First-principles data

cubic GaFe(110) slab [Pm3̄m], slab thickness = 8.1 Å
functional: DFT-PBEsol
workfunction: 4.60 eV

monoclinic MoWSSe₃ [Cm], free-standing 2D crystal, 1-layer-thick film
functional: PBE+D3(BJ)
cleavage energy: 0.56 J m⁻²

InGaAsSb [R3m], neutral Sb interstitial, 52-atom cell
functional: DFT-r2SCAN
mean density of states in a window of roughly ±0.4 eV centred on EF: 0.117 states/eV per atom

GaSe [P63/mmc], (10-10) surface, 6.5 Å film
functional: DFT-PBE
workfunction: 4.74 eV
experimental value: GaSe (P-6m2): work function = 5.2 eV (ultraviolet photoemission in ultrahigh vacuum)

orthorhombic ordered Sn₀.₅Ge₀.₅O₂(100) slab [Pmn2₁], slab thickness = 9.3 Å
functional: PBEsol+D3(BJ)
valence band maximum below the vacuum level: 6.50 eV

trigonal CuAl₂ [P3̄m1]
functional: DFT-PBEsol
mean density of states in a window of roughly ±0.2 eV centred on EF: 0.269 states/eV per atom
⟨vF⟩: 9.384 10⁵ m/s

AuBiAsCl [R3m], sheet, 4 layers
functional: vdW-DF-C09
calculated band gap Eg: 0.00 eV

NiFe [C2/m], (100) surface, 16.4 Å film
functional: DFT-PBE
workfunction: 4.88 eV

wurtzite CdSe [P63mc], (10-10) surface, 11.2 Å film
functional: DFT-PBEsol
conduction band minimum below the vacuum level: 4.54 eV
experimental value: CdSe (hexagonal, P63mc): electron affinity = 4.95 eV

GeBiSbSe₄, Mg_{Sb} in a sheet, site fraction 1/4
functional: DFT-PBEsol
remark: doubtful
cell spin magnetic moment: 0.340 μB
largest local spin magnetic moment μ_spin: 0.025 μB

monoclinic PtZrS₂Se₂ [Pm], free-standing 2D crystal, 2-layer
functional: DFT-r2SCAN
remark: doubtful
valence band maximum below the vacuum level: 5.21 eV

rhombohedral ZnSiPAs [R3m], As_{P}×, calculated in a cell of 28 atoms
functional: revPBE+D3(BJ)
mean density of states in a window of roughly ±0.4 eV centred on EF: 0.084 states/eV per atom

Hg₃Li, (0001)-oriented film, about 7 Å thick, with gold in place of the outermost mercury
functional: DFT-PBEsol
mean density of states in a window of roughly ±0.2 eV centred on EF: 0.351 states/eV per atom

karrooite (magnesium dititanate), (001)-oriented surface, slab thickness = 10.0 Å
functional: PW91
remark: doubtful: it includes the strain energy of another functional's geometry
γ_surf: 1.08 J m⁻²

In3NP2 [P3m1], (11-20) surface, 3.9 Å film
functional: HSE06+D3(BJ)
calculated lowest direct bandgap: 2.583 eV

Zr3NbMoWN6 [Cm]
functional: DFT-r2SCAN
crystallographic density Dx: 8.800 g/cc
mean nearest-neighbor separation: 2.201 Å
unit-cell parameter a: 15.50 Å
b: 3.094 Å
c-axis lattice parameter: 5.748 Å
angle β between the conventional lattice vectors a and c: 90.18 °

orthorhombic NbTaAsP(010) slab [Imm2], slab thickness = 3.4 Å
functional: rev-vdW-DF2
valence band maximum below the vacuum level: 5.05 eV

thortveitite-type YDS(110) slab, slab thickness = 10.8 Å
functional: HSE06@PBE
calculated lowest direct bandgap: 5.860 eV

orthorhombic AlGaInAs₃(010) slab [Imm2], slab thickness = 6.2 Å
functional: DFT-PBEsol
calculated lowest direct bandgap: 0.757 eV

scheelite hafnium germanate(001) slab, slab thickness = 7.9 Å
functional: HSE06@PBE
conduction band minimum below the vacuum level: 3.67 eV

monoclinic VTaO₅(010) slab [P2₁/m], slab thickness = 9.3 Å
functional: PET-OMat-S (machine-learned potential)
γ_surf: 0.65 J m⁻²

cubic tin(IV) sulfide [Fd3̄m]
functional: HSE06@PBE
calculated band gap Eg: 1.93 eV
experimental value: SnS2 (P-3m1): band gap = 2.1 eV (n-type)

cubic aluminium phosphide
functional: PBEsol+D3(BJ)
volume per atom: 20.0 Å³/atom

Ti3VO8 [Cmmm], neutral Ti vacancy (site 1 of 2), 24-atom cell
functional: DFT-HSE06
cell spin magnetic moment: 2 μB
largest local spin magnetic moment μ_spin: 0.512 μB